compound & space group & case & functional & result & lab value \\
\hline
Pd$_2$Ta$_3$ & #139 & under biaxial strain of +2% in the (001) plane & PBEsol & cell volume per atom 16.7 Å3/atom & - \\
Al$_6$GaN$_3$As$_4$ & #12 & - & PET-OMat-S (machine-learned potential) & lowest q = 0 optical phonon frequency ν$_{opt}$ (minus sign if imaginary) 47.61 1/cm & - \\
Ti2Ni & I4/mmm & - & PET-OMAD-S (machine-learned potential) & cell volume per atom 14.1 Å3/atom & Ti2Ni (Fd-3m): volume 14.94 Å³/atom (diffraction) \\
HfSnSe2Te2 & C2/m & - & rVV10 & bulk modulus B 36 GPa & - \\